DFT results

Task: estimate the rev-vdW-DF2 result for V2MoTe6 [P-6m2].
Answer: atomic volume 26.0 Å3/atom

Task: estimate the CHGNet 0.3.0 (machine-learned potential) result for Ba3ScFe2O9 [P-3m1].
Answer: atomic volume 13.6 Å3/atom

Q: What does PET-OMat-S (machine-learned potential) give for monoclinic BaBiO3 [C2/m] (external pressure of 3 GPa)?
A: The atomic volume is 16.8 Å3/atom.
In the lab, BaBiO3 (C2/m) at ambient pressure shows a volume of 16.42 Å³/atom (diffraction).

Task: estimate the DFT (r2SCAN) result for BaRhIrSi2 [I-4m2].
Answer: atomic volume 20.6 Å3/atom

Task: estimate the TPSS result for L12 VPd3.
Answer: atomic volume 14.5 Å3/atom
In experiments on VPd3 (I4/mmm), the volume is 14.34 Å³/atom (diffraction).

Q: What does DFT (r2SCAN) give for Ag5Cd2 [P-1]?
A: The atomic volume is 18.1 Å3/atom.

Task: estimate the MACE-MPA-0 (machine-learned potential) result for Nb3SnGe5 [C2].
Answer: atomic volume 17.0 Å3/atom

Task: estimate the hybrid DFT (HSE06) result for Nb6FeBi2 [P-62m].
Answer: atomic volume 18.6 Å3/atom

Task: estimate the TPSS result for Al4CO4 [Cmc2_1].
Answer: atomic volume 12.6 Å3/atom
Experiment gives it a volume of 12.46 Å³/atom (diffraction).

Q: What does DFT-PBEsol give for AlGa3O6 [R3] (+2% biaxial strain in the (0001) plane)?
A: The atomic volume is 9.7 Å3/atom.

Task: estimate the DFT (r2SCAN) result for TiFeIrZn [F-43m] (parallel spin configuration) (remark: doubtful).
Answer: atomic volume 13.7 Å3/atom

Task: estimate the DFT (r2SCAN) result for Ga4N2PAs [Cm].
Answer: atomic volume 16.2 Å3/atom

Q: What does hybrid DFT (HSE06) give for V3Ni2 [C2/c]?
A: The atomic volume is 11.9 Å3/atom.

Q: What does DFT-PBEsol give for ordered In0.75Ga0.25Sb [I-42m] (uniaxial strain ∥ [110]: -2%)?
A: The atomic volume is 32.7 Å3/atom.

Q: What does DFT-PBEsol give for ordered Mo1.5W1.5Si [R32] (under biaxial strain of -1% in the (0001) plane)?
A: The atomic volume is 14.4 Å3/atom.

Task: estimate the hybrid DFT (HSE06) result for CsKCu2C4 [P4/mmm] (under biaxial strain of +1.5% in the (001) plane).
Answer: atomic volume 27.5 Å3/atom